CaMnGe in P-62m
functional: DFT (r2SCAN)
remark: the magnetic order is undecided
maximum local magnetic moment: 4.20 μ_B
μ_0M_s: 0.00 T
spin polarization ratio at the Fermi energy (absolute value): 0.00 %
energy advantage of parallel spin alignment over the best alternative arrangement: -151.3 meV per magnetic atom
experimental value: CaMnGe (P4/nmm): ordered moment 3.34 μB (for Mn, by neutron diffraction, where another study found 3.8 μB)

Ba₃O₄ in I4/mmm
functional: DFT (r2SCAN)
calculated E_g^dir: 2.06 eV

Mg₂O₆OsTl in P3̄1c
functional: hybrid DFT (HSE06)
volume: 12 Å³ per atom

F₄O₃P₂ in C2/c
functional: DFT (r2SCAN)
net spin moment: 0.0 μ_B/atom

Al₂CFe₆ in Fm3̄m
functional: DFT-PBEsol
calculated energy band gap: 0.0 eV

Ca₄O₇V₃ in Immm
functional: r2SCAN+U
formation energy per atom: -2.7 eV per atom

Ni2Bi in I4/mmm
functional: r2SCAN+rVV10
volume: 15 Å³ per atom

Na2W4O13 in P-1
functional: DFT (r2SCAN)
calculated density: 6.42 g/cm³
energy above the convex hull of competing phases: 83 meV per atom
atomization energy per atom: 5.97 eV per atom

Ca₃O₅Zn₂ in Pbam
functional: DFT (r2SCAN)
calculated energy band gap: 3.1 eV

BiO₄Tl in Pmc2₁
functional: DFT (r2SCAN)
formation energy per atom: -0.8 eV per atom

Sr2IrO5 in Pnma
functional: DFT (r2SCAN)
net spin moment: 0.0 μ_B/atom

Fe₂GeLi in Pmmn
functional: DFT (r2SCAN)
shear modulus G: 44 GPa
tensile modulus: 113 GPa

HoO₄V in I4₁/a
functional: hybrid DFT (HSE06)
remark: 4f levels left out
calculated E_g^dir: 4.31 eV
experimental value: HoO4V (I41/amd): band gap 3.79 eV (optical absorption)

AuBiCaCeO₆ in P2/m
functional: DFT-PBEsol
bulk modulus K: 94 GPa

La2Tc3O9 in C2/c
functional: hybrid DFT (HSE06)
formation energy per atom: -2.3 eV per atom

Mg5CBi2 in Pnma
functional: PET-OMat, harmonic, on a structure that the potential relaxed and DFT didn't
minimum optical mode frequency at Γ from a machine-learning force field (MLFF, imaginary modes negative): 13 cm-1
MLIP highest zone-center phonon frequency without the non-analytical correction: 567 cm-1
lowest phonon frequency at cell-doubling wavevectors from a machine-learning potential (negative if imaginary): 13 cm-1
frequency of the most unstable phonon mode with a machine-learned interatomic potential (negative, or 0 if all modes are stable): 0 cm-1
highest phonon wavenumber calculated with a machine-learning force field: 569 cm-1
average phonon frequency from a machine-learning interatomic potential: 200 cm-1

SnTi₃ in Cmcm
functional: DFT (r2SCAN)
net spin moment: 0.0 μ_B/atom

Ca2MnAl3 in R-3m, (10-11) surface
functional: DFT (r2SCAN)
workfunction: 2.9 eV

nickeline (AsNi), (112̄0) surface, spin-unpolarized
functional: DFT (r2SCAN)
workfunction: 4.9 eV

Sc3ZrN in P63/mmc
functional: DFT (r2SCAN)
energy above the convex hull of competing phases: 20 meV per atom
atomization energy per atom: 5.38 eV per atom

Li₃NaS₄Sr₂ in P3m1
functional: AFQMC on cohesion (against r2SCAN+rVV10)
AFQMC correction to E_coh: -0.10 eV per atom

H₂MgMn₂Na₂P₂ in Cmce
functional: DFT (r2SCAN)
volume: 15 Å³ per atom

BCuS₂ in I4̄2d
functional: hybrid DFT (HSE06)
calculated E_g^dir: 2.76 eV
experimental value: band gap 3.61 eV (powder, UV-Vis diffuse reflectance)

As₂BaTi in C2/c
functional: DFT (r2SCAN)
net spin moment: 0.0 μ_B/atom

ZnScN in P3
functional: DFT (r2SCAN)
formation energy per atom: -1.3 eV per atom

B₆Mg₃O₁₄Zr in Cm
functional: diffusion Monte Carlo on cohesion (with LDA's fixed nodes, against r2SCAN)
change in cohesive energy on going from DFT to diffusion QMC: -0.05 eV per atom

Ag₃GaO₄Pd in P4/nmm
functional: DFT (r2SCAN)
volume: 14 Å³ per atom

FeScO3 in P63cm, (10-10) surface
functional: r2SCAN+U
γ_surf: 1.3 J/m²

ScRuSn2 in Pbam
functional: DFT (r2SCAN)
formation energy per atom: -0.5 eV per atom

Be₂InN₅Si₂ in R3̄m
functional: DFT (r2SCAN)
formation energy per atom: -0.7 eV per atom

B₂MgO₄ in C2/c
functional: hybrid DFT (HSE06)
calculated E_g^dir: 9.05 eV

Ba₂MoN₂ in P6̄
functional: DFT (r2SCAN)
maximum local magnetic moment: 0.38 μ_B
μ_0M_s: 0.00 T
energy advantage of parallel spin alignment over the best alternative arrangement: -8 meV per magnetic atom